DFT results

According to PET-MAD-S 1.6 (machine-learned potential), Ti3Cu2 (space group I4/mmm) has a bulk modulus B_0 of 118 GPa.
According to MACE-MPA-0 (machine-learned potential), Hf6CN5 (space group C2/m) has a bulk modulus B_0 of 278 GPa.
At the r2SCAN level, HfZr2CoNi2Al3 (space group Amm2) shows a bulk modulus B_0 of 152 GPa.
At the PET-MAD-S 1.6 (machine-learned potential) level, Ca6La3Al2GaN3 (space group C2/m) shows a bulk modulus B_0 of 58 GPa.
At the r2SCAN level, Cr3C2 (chrome carbide) (space group R-3c) shows a bulk modulus B_0 of 302 GPa. In experiments on Cr3C2 (Pnma), the bulk modulus is 319 GPa (polycrystal, ultrasonic interferometry).
At the PBEsol level, Sc2Au3In (space group P-3m1) shows a bulk modulus B_0 of 114 GPa.
According to PBEsol, LuLi4Ag (space group P6/mmm) has a bulk modulus B_0 of 31 GPa.
According to PBEsol, Hf3Ti2In3 (space group P63/mcm) has a bulk modulus B_0 of 115 GPa.